DFT results

crystal & symmetry & functional & remark & result & experiment \\
\hline
Tl2HgSnSe4 & I-42m & DFT-HSE06 & - & computed band-gap energy 1.14 eV & band gap = 1.26 eV \\
ThSmN$_{2}$Br & Cmcm & DFT-r2SCAN & 4f moments left out & net magnetization 0.00 μB/atom & - \\